Simulation summary

1. cubic palladium diselenide, (001) face, 9.4 Å thick: GGA-PBE WF 4.9 eV; vs experiment: PdSe2 (puckered pentagonal layered, Pbca): work function = 4.88 eV (film, 20 layers, Kelvin probe force microscopy)
2. FePt2Ni (Pmmm), (110) surface, 6.5 Å film: GGA-PBEsol WF 5.3 eV
3. VCoSi (Pnma, orthorhombic), (100) face, 11.9 Å thick: GGA-PBE WF 4.8 eV
4. TaTiC$_2$ (P4/mmm, tetragonal), (110) face, 4.4 Å thick: GGA-PBEsol WF 3.6 eV
5. NiCuAl$_2$ (Cm, monoclinic), (010) face, 4.4 Å thick: r²SCAN WF 4.4 eV
6. CuTiSn (P63mc), (10-10) surface, 11.5 Å film: GGA-PBE WF 4.5 eV
7. γ-molybdenum monocarbide, (11-20) face, 7.3 Å thick: LDA WF 4.7 eV; vs experiment: MoC (phase not stated): work function = 3.8 eV
8. Ta$_2$AsP (Imm2, orthorhombic), (100) face, 10.1 Å thick: GGA-PBEsol WF 4.7 eV
9. Li$_2$AgSn$_2$, (001) slab, ~10 Å thick, indexed on the ordered crystal's axes: revPBE WF 3.8 eV
10. TiSnSe4 (P2/m), sheet, 2 layers: LDA WF 5.9 eV
11. Ru$_2$Ir (P-3m1, trigonal), (0001) face, 6.6 Å thick: PW91 WF 5.1 eV
12. Ta$_3$WMo$_2$ (Amm2, orthorhombic), (010) face, 9.6 Å thick: GGA-PBEsol WF 4.0 eV
13. NbW (Cmmm), (100) surface, 9.6 Å film: GGA-PBEsol WF 4.0 eV
14. hafnium(IV) telluride (P-3m1, trigonal), nanosheet, 2-layer-thick film: GGA-PBEsol WF 4.8 eV
15. ScNbC$_2$ (R-3m, rhombohedral), (11-20) face, 6.4 Å thick: rev-vdW-DF2 WF 3.6 eV
16. RuCoNiCu (I-4m2), (100) surface, 5.3 Å film: LDA WF 5.3 eV
17. titanium (Fm-3m, cubic), (110) face, 14.3 Å thick: GGA-PBE WF 3.4 eV; vs experiment: Ti (P63/mmc): work function = 4.33 eV (approximate)
18. marcasite-type copper diselenide, (110) face, 7.9 Å thick: GGA-PBEsol WF 5.2 eV
19. hcp lutecium, (0001) face, 13.4 Å thick: GGA-PBEsol WF 3.4 eV; vs experiment: Lu (P63/mmc): work function = 3.14 eV (thermionic)
20. CrMnSe2 (P-3m1), (10-10) surface, 13.2 Å film: GGA-PBE (remark: not the ground state) WF 4.7 eV
21. TiNiGe (Pnma), (100) surface, 12.2 Å film: LDA WF 3.2 eV
22. Nb3V (Pmma), (100) surface, 6.4 Å film: r²SCAN WF 3.7 eV
23. GaAl$_5$ (C2/m, monoclinic), (100) face, 12.1 Å thick: BLYP WF 3.8 eV
24. WTiO$_4$ (P2/c, monoclinic), (001) face, 7.3 Å thick: GGA-PBE WF 4.5 eV